Compound  Space group  Case  Functional  Remark  Result  experiment
YScAl2N4  R3m  -0.8% biaxial strain in the (10-10) plane  SevenNet-0 (machine-learned potential)  -  volume 10.9 Å³/atom  -
GaIn2N3  No. 164  uniaxial [0001] strain of -1.5%  DFT-PBEsol  without LO-TO splitting  top optical phonon 564 cm-1  -
zinc-blende AlAs  F-43m  at 6 GPa  DFT-PBEsol  without LO-TO splitting  top optical phonon 384 cm-1  AlAs (zinc blende, F-43m) at ambient pressure: highest zone-centre phonon = 363 cm⁻¹ (Raman)
PdRb2AsP  No. 11  -  MACE-MPA-0 (machine-learned potential)  -  energy of formation -0.53 eV/atom  -
CdLiPTe4  No. 82  -  DFT-PBEsol  -  volume 32.3 Å³/atom  -
SnRhTi  No. 194  at the lattice parameters of TiRhGe  PBEsol+SOC  -  calculated band gap 0.00 eV  -
PbSrBa2S4  No. 10  -  vdW-DF-cx  -  volume 29.4 Å³/atom  -
Ga5InN6  No. 157  -  r2SCAN+D3(BJ)  -  energy of formation -0.59 eV/atom  -
Ga4In3P6As  No. 160  biaxially strained by -3% in the (0001) plane  MACE-MPA-0+D3(BJ) (machine-learned potential)  -  lowest optical phonon at the zone centre (negative if imaginary) 31.16 cm⁻¹  -
WTiN2  No. 141  -  DFT-PBEsol  -  volume 9.6 Å³/atom  -
Li2MgI4  Cmmm  on the lattice of Li2CdI4  DFT (LDA)  -  calculated band gap 3.28 eV  -
NiRu2Sc3  No. 65  -  DFT-PBEsol  -  bulk modulus 145 GPa  -
HgMgSrN2  No. 107  -  DFT-PBEsol  without LO-TO splitting  top optical phonon 658 cm-1  -
InAu5  No. 12  -  DFT-HSE06  -  lowest optical phonon at the zone centre (negative if imaginary) 39.88 cm⁻¹  -
MnPd2O6  P-31m  -  MS2  -  calculated band gap 1.43 eV  -
FeGaSi  F-43m  on the lattice of FeGaGe  PET-OMat-S (machine-learned potential)  -  lowest optical phonon at the zone centre (negative if imaginary) 193.8 cm⁻¹  -
Mo2HfCN2  No. 107  -  DFT-PBEsol  -  energy of formation -0.70 eV/atom  -
NiPtCoSi3  No. 160  -  DFT-HSE06  -  energy of formation -0.29 eV/atom  -
CdZn2BeS4  No. 111  -  DFT-r2SCAN  -  mean electron mass 0.23 m_e  -
ordered SnS0.5Se0.5  No. 12  -  DFT-r2SCAN  -  density 5.594 g/cm³; mean distance to the nearest neighbour 2.930 Å; lattice constant a 13.88 Å; lattice constant b 4.184 Å; lattice constant c 7.228 Å; β of the conventional cell 99.85 °  -
MgZn4Se5  R-3m  -  optB86b-vdW+U  -  calculated band gap 0.00 eV  -
scheelite-type lutetium arsenate  -  -  DFT-r2SCAN  without LO-TO splitting  top optical phonon 824 cm-1  LuAsO4 (I41/amd): highest zone-centre phonon = 905 cm⁻¹ (polarised Raman)
ordered K1.5Na0.5S2O5  No. 6  -  DFT-r2SCAN  -  lattice constant a 6.821 Å; lattice constant b 5.983 Å; lattice constant c 7.389 Å; density 2.414 g/cm³; mean distance to the nearest neighbour 1.747 Å; β of the conventional cell 102.2 °  -
Ir3Ti2Mg  No. 123  -  HISS  without LO-TO splitting  top optical phonon 373 cm-1  -
BeTe (beryllium telluride)  No. 216  biaxially strained by +1.2% in the (110) plane  WC  -  volume 22.5 Å³/atom  -
RhSn2  I4/mcm  +2% biaxial strain in the (001) plane  HISS  -  volume 19.6 Å³/atom  unstrained RhSn2 (I4/mcm): volume = 19.37 Å³/atom (diffraction)
K4PtP2S8  P-1  -  DFT-PBEsol  -  shear modulus (Hill average) 7.44 GPa; Young's modulus (Hill average) 19.09 GPa; Poisson's ratio (Hill average) 0.282; longitudinal speed of sound in a polycrystal 2.923 km/s; transverse speed of sound in a polycrystal 1.609 km/s  -
ordered BeCd0.5Zn0.5TeSe  No. 25  -  DFT-HSE06  -  calculated band gap 2.11 eV  -
PdSe  P42/mmc  at 1.5 GPa  PET-OMat-S (machine-learned potential)  -  volume 22.0 Å³/atom  PdSe (P42/mbc) at ambient pressure: volume = 19.50 Å³/atom (153 K, diffraction)
InNaCs2I4  No. 10  -  DFT-PBEsol  -  transverse speed of sound in a polycrystal 1.152 km/s; elastic Debye temperature 107.7 K  -
AlNaSe2  No. 166  -  DFT-HSE06  -  calculated smallest direct gap 2.971 eV  -
Ca4NaB3N6  No. 229  -  PET-OMat-S (machine-learned potential)  -  longitudinal speed of sound in a polycrystal 7.437 km/s; transverse speed of sound in a polycrystal 4.303 km/s; elastic Debye temperature 592.7 K  -